compound & symmetry & system & method & remark & result & expt. \\
\hline
Sr$_5$Sb$_2$OTe & #123 & lattice fixed to that of Ba$_5$Sb$_2$OTe & r²SCAN & without LO-TO splitting & ω$_{max}$(Γ) 230 1/cm & - \\
In2AgZn & Pm & - & PET-OMAD-S (machine-learned potential) & - & lowest zone-center optical phonon frequency (negative if imaginary) 60.06 1/cm & - \\
ScW$_2$B$_6$ & #191 & - & HSE06 & - & calculated E$_g$ 0.00 eV & - \\
HfTiSn$_2$ & #123 & - & PBEsol & without LO-TO splitting & ω$_{max}$(Γ) 236 1/cm & - \\
Na$_3$H$_2$F & #139 & - & r²SCAN & - & mass per unit volume 1.905 g cm⁻³; ⟨d$_{NN}$⟩ 2.332 Å; avg. distance from Na to its 6 NNs 2.356 Å & - \\
MgHgO$_2$ & #166 & under uniaxial strain of -1.2% in the [0001] direction & PBEsol & - & calculated direct gap E$_g$,dir 2.411 eV & - \\
Mg$_4$AlSn & #123 & - & rVV10 & - & electronic DOS in a window of about ±0.2 eV centered on the Fermi energy 0.370 states/eV per atom & - \\
Rb2HgF5 & P4/mmm & on the lattice of Cs2HgF5 & PBEsol & without LO-TO splitting & ω$_{max}$(Γ) 418 1/cm & - \\
CoPt2Sn & P4/mmm & on the lattice of RhPt2Sn & r2SCAN+rVV10 & - & electronic DOS in a window of about ±0.2 eV centered on the Fermi energy 0.390 states/eV per atom; avg. Fermi velocity v$_F$ 4.986 10⁵ m/s; spin polarization near the Fermi level -17.50 %; largest single-site spin moment (m$_{max}$) 1.941 μB & - \\
CaZn2P2 & P-3m1 & +3% biaxial strain in the (0001) plane & PET-OMat-S (machine-learned potential) & - & mean atomic volume 20.2 Å^3/atom & unstrained CaZn2P2 (P-3m1): volume 19.31 Å³/atom (diffraction) \\
Tl$_2$HSBr & #11 & under uniaxial strain of -1% in the [100] direction & r²SCAN & - & distance from thallium to the furthest atom in its first coordination sphere 3.691 Å & - \\
ScYAlN$_3$ & #164 & - & PBEsol & - & calculated direct gap E$_g$,dir 1.024 eV & - \\